compound, space group, system, theory, remark, volume [Å³/atom], experimental value
Zr3HfO8, R-3m, at 20 GPa, PET-OMat-S (machine-learned potential), -, 10, -
cubic antiperovskite SnCa3O, -, -, PBEsol, -, 22, volume 22.59 Å³/atom (diffraction)
MnCrSe2, No. 164, at 10 GPa, MACE-MPA-0 (machine-learned potential), not the ground state, 17, -
PbSi2Ge3, No. 21, +1.5% biaxial strain in the (010) plane, PET-OMAD-S (machine-learned potential), -, 25, -
TiTa2Nb2Ru5, P4/mmm, -, r2SCAN, -, 16, -
HfSiC2, P3m1, -, PET-OMAD-S (machine-learned potential), -, 13, -
GaIn6As7, No. 160, -, PET-MAD-S 1.6 (machine-learned potential), -, 28, -
NiPtIrRu, No. 47, -, PBEsol, -, 13, -